compound, symmetry, system, functional, remark, result, lab value
orthorhombic MoWV2S8, "Pmm2, #25", "+1.5% biaxial strain in (010), no Poisson relaxation", DFT (LDA), -, "energy relative to the unstrained cell 5.989 meV/atom; mean in-plane stress, positive in tension 3.869 GPa", -
tetragonal Nb2CaBaO6, "P4/mmm, #123", -, MACE-MPA-0 (machine-learned potential), -, bulk modulus 170 GPa, -
monoclinic caesium selenide, "P21/c, #14", -, revPBE+D3(BJ), doubtful: it includes the strain energy of another functional's geometry, energy of formation -1.08 eV/atom, -
monoclinic MgSnGe2N4, "Cm, #8", (001)-plane biaxial strain: -2.4%, DFT (PBEsol), -, "hole mass (harmonic mean over directions) 0.744 m_e; energy relative to the unstrained cell 10.94 meV/atom; mean in-plane stress, positive in tension -5.514 GPa", -
CdZnSe2, P3m1, -, DFT (PBE), -, energy of formation -0.64 eV/atom, -
hexagonal GaSc2N3, "P-6m2, #187", "P3m1 ordered phase, 33% dissimilar pairs", DFT (PBEsol), -, energy of formation -1.37 eV/atom, -
Sn2Ge3Si7, P3m1, -, DFT (r2SCAN), -, energy of formation 0.11 eV/atom, -
ZrSSe, -, 2D sheet, PW91, without LO-TO splitting, top optical phonon 313 cm-1, -
SnSi3C2Ge2, Pmm2, +1.6% biaxial strain in the (001) plane, MACE-MPA-0 (machine-learned potential), doubtful: it relaxed to a cell whose proportions differ from the given one's by over 8%, "energy relative to the unstrained cell 2.799 meV/atom; mean in-plane stress, positive in tension 1.694 GPa", -
3R-MoSSe, R3m, -, HSE06@PBE, -, calculated band gap 1.15 eV, "MoSSe (P3m1): optical gap 1.68 eV (film, 1 layer, photoluminescence)"
rhombohedral Al2TeS, "R-3m, #166", -, DFT (PBEsol), -, volume 20.4 Å³/atom, -
In3Al3P4As2, Cm, -, DFT (PBEsol), -, shortest distance from P to its first shell of neighbours 2.359 Å; longest distance from P to its first shell of neighbours 2.570 Å, -
NiClBr, -, 2D sheet, hybrid DFT (HSE06), doubtful, ionization energy 7.07 eV, -
Bi2ScFeO6, R3, +2% biaxial strain in the (11-20) plane, PET-OMat-S (machine-learned potential), -, volume 13.8 Å³/atom, -
Ru5GeSi4, R-3m, +2.4% shear strain between [1-100] and [11-20], SevenNet-l3i5 (machine-learned potential), -, energy relative to the unstrained cell 1.324 meV/atom; shear stress 1.363 GPa, -
monoclinic TiZr2HfO8, "P2/m, #10", -, MACE-MPA-0 (machine-learned potential), -, volume 10.8 Å³/atom, -
trigonal AlYScN3, "P3m1, #156", -, DFT (PBE), doubtful: it includes the strain energy of another functional's geometry, energy of formation -1.44 eV/atom, -
tetragonal Hg3BeO4, "I-42m, #121", -, PET-OMat-S (machine-learned potential), -, bulk modulus 101 GPa, -
tetragonal NbCrN2, "P4/mmm, #123", without spin polarization, DFT (PBEsol), -, lattice constant a 2.996 Å; lattice constant c 4.198 Å; density 7.619 g/cm³; mean distance to the nearest neighbour 2.099 Å, -
GaAlPSb, P3m1, "+3% biaxial strain in the (0001) plane, other dimensions held", PBE+D3(BJ), -, "energy relative to the unstrained cell 18.84 meV/atom; mean in-plane stress, positive in tension 3.859 GPa", -
Ta2TiVC4, C2/m, +2.4% uniaxial strain along [010], DFT (PBE), -, "density of states within about 0.2 eV of the Fermi level 0.434 states/eV per atom; energy relative to the unstrained cell 8.971 meV/atom; uniaxial stress, positive in tension 11.34 GPa", -
tetragonal Nb2SiN, "P4/mmm, #123", -, DFT (PBE), -, elastic constant C13 88.07 GPa; elastic constant C33 384.0 GPa; elastic constant C44 65.00 GPa; Poisson's ratio (Hill average) 0.289; longitudinal speed of sound in a polycrystal 6.872 km/s; transverse speed of sound in a polycrystal 3.741 km/s, -
MnSbS3, R-3, -, vdW-DF-C09, doubtful: the gap is so narrow that the bands may be inverted, mean electron mass 0.78 m_e, -
bcc potassium metal, -, -, DFT (LDA), -, volume 64.0 Å³/atom, volume 75.62 Å³/atom (diffraction)
tetragonal Ta2LiRbO6, "P4/mmm, #123", -, SevenNet-l3i5 (machine-learned potential), without LO-TO splitting, top optical phonon 851 cm-1, -
orthorhombic Al4TaZr, "Imma, #74", -, DFT (PBE), -, density 6.139 g/cm³; mean distance to the nearest neighbour 2.783 Å; lattice constant a 4.044 Å; lattice constant b 4.064 Å; lattice constant c 25.02 Å; mean distance from the Zr site to its 12 nearest neighbours 2.950 Å, -
tetragonal AgHf2, "I4/mmm, #139", (001)-plane biaxial strain: +3%, CHGNet 0.3.0 (machine-learned potential), doubtful: it relaxed to a cell whose proportions differ from the given one's by over 8%, lowest optical phonon at the zone centre (negative if imaginary) 68.48 cm⁻¹, -
rhombohedral Ru4GeSi3, "R3, #146", -, DFT (PBEsol), -, lowest optical phonon at the zone centre (negative if imaginary) 149.1 cm⁻¹, -
rhombohedral KO3Br, "R3m, #160", -, SevenNet-l3i5 (machine-learned potential), -, volume 18.4 Å³/atom, volume 16.95 Å³/atom (diffraction)
Ag2PbBiI, P3m1, -, rev-vdW-DF2, -, lowest optical phonon at the zone centre (negative if imaginary) 20.64 cm⁻¹, -
Na3V6N11, P4bm, +3.6% biaxial strain in the (100) plane, r2SCAN+D3(BJ), -, mean electron mass 1.85 m_e, -
SiSn, Imm2, -, GFN1-xTB (tight binding), -, volume 27.1 Å³/atom, -